- CrVO4-type PVO4: DFT (PBE) (remark: not the ground state) average volume per atom 11.1 Å^3/atom; vs measured: volume = 10.65 Å³/atom (diffraction)
- TiNaSSe (space group Pmm2): DFT-LDA a-axis lattice constant 3.876 Å, b lattice parameter 3.921 Å, lattice parameter c 6.494 Å, volumetric mass density 3.061 g cm⁻³, mean distance to the closest neighbouring atom 2.425 Å, shortest bond length from Na to its first coordination sphere 2.677 Å
- antiperovskite Mn3GaC (space group Pm-3m), spins alternating (111) planes: DFT (PBEsol) volumetric mass density 7.619 g cm⁻³, mean distance to the closest neighbouring atom 2.036 Å
- MgZnSiO4 (space group I212121): MACE-MPA-0 (machine-learned potential) heat of formation -2.55 eV atom⁻¹
- macedonite (TiPbO3), +0.5% biaxial strain parallel to (001): DFT (PBEsol) a-axis lattice constant 3.894 Å, lattice parameter c 4.151 Å, volumetric mass density 7.993 g cm⁻³, mean distance to the closest neighbouring atom 2.002 Å, shortest bond length from O to its first coordination sphere 1.778 Å, longest O bond length in the first coordination shell 1.975 Å; vs measured: unstrained TiPbO3 (tetragonal perovskite, P4mm): a = 3.904, c = 4.15 Å (298 K); unstrained TiPbO3 (tetragonal, P4mm): density = 7.94 g/cm³ (calculated from crystal structure)
- Zn2LiAu (space group Fm-3m): DFT (PBE) C44 61.57 GPa, Hill-averaged Poisson ratio 0.369
- Ba4BiAs (space group Cmcm), +0.75% biaxial strain in the (100) plane: PET-OMAD-S (machine-learned potential) average volume per atom 40.2 Å^3/atom
- Ti2ZrPb3O9 (space group Cmmm), P = 3 GPa: r2SCAN meta-GGA longest Pb bond length in the first coordination shell 3.001 Å, volumetric change -1.678 %